Task: estimate the DFT-PBEsol result for rhombohedral nickel oxide (R-3m, no. 166) (-2% uniaxial deformation along [11-20]).
Answer: average transverse strain 0.754 %

Task: estimate the DFT-PBEsol result for rhombohedral Ni2OSe (R-3m, no. 166).
Answer: density of states within about 0.2 eV of the Fermi energy 0.755 states/eV per atom and average Fermi velocity 2.991 10⁵ m/s

Task: estimate the AM05 result for orthorhombic HfAl2SrO6 (Imm2, no. 44) (remark: doubtful).
Answer: directional harmonic mean hole mass ⟨1/mh*⟩⁻¹ 1.237 m_0

Task: estimate the MACE-MPA-0 (machine-learned potential) result for aluminum nitride.
Answer: cell volume per atom 11 Å³/atom
In experiments on AlN (P63mc), the volume is 10.43 Å³/atom (diffraction).

Q: What does DFT (r2SCAN) give for a two-dimensional crystal of ordered W0.5Mo0.5O3 (biaxial in-plane strain ε = -1%) (remark: doubtful)?
A: The IP is 9.1 eV.

Task: estimate the DFT-PBE result for monoclinic GeSi2O6 (C2, no. 5) (+1% uniaxial deformation along [010]).
Answer: cell volume per atom 14 Å³/atom

Q: What does revTPSS give for aluminum (at 4 gigapascals)?
A: The cell volume per atom is 15 Å³/atom.
In the lab, Al (Fm-3m) at ambient pressure shows a volume of 16.41 Å³/atom (diffraction).

Q: What does PBE+D3(BJ) give for orthorhombic hafnium pentatelluride (Cmcm, no. 63)?
A: The E_f is -0.4 eV/atom.